First-principles data

[DFT (r2SCAN)] MgRuO4 in P2/c, monoclinic: volume = 10.6 Å³ per atom
[DFT (r2SCAN)] GeSi4C4Sn in I-4, tetragonal: volume = 13.1 Å³ per atom
[DFT-LDA] Sn7Ge3PbSi in P3m1: volume = 29.2 Å³ per atom
[vdW-DF3-opt1] SnGeSSe in Pmn21, orthorhombic: volume = 23.3 Å³ per atom
[HSEsol] La3Au3SbP2H3 in R3, rhombohedral: volume = 18.2 Å³ per atom
[GFN1-xTB (tight binding)] Ti6O in P-31m, +1% biaxial strain in the (11-20) plane: volume = 16.0 Å³ per atom [observed: unstrained Ti6O (P-31m): volume = 15.43 Å³/atom (diffraction)]
[DFT (r2SCAN)] BaSc2AgZn in I4mm, tetragonal: volume = 27.0 Å³ per atom
[PET-OMat-S (machine-learned potential)] K2Na2OSe in P4mm: volume = 23.5 Å³ per atom
[DFT (r2SCAN)] Cu2SiS3 in Cmc21, orthorhombic: volume = 17.4 Å³ per atom
[rVV10] TiSnS2Se2 in Pm, monoclinic: volume = 23.9 Å³ per atom
[DFT-LDA] TiNb in Pm-3m, cubic: volume = 16.4 Å³ per atom
[r²SCAN+SOC] CdAu2Al in P4/mmm: volume = 17.5 Å³ per atom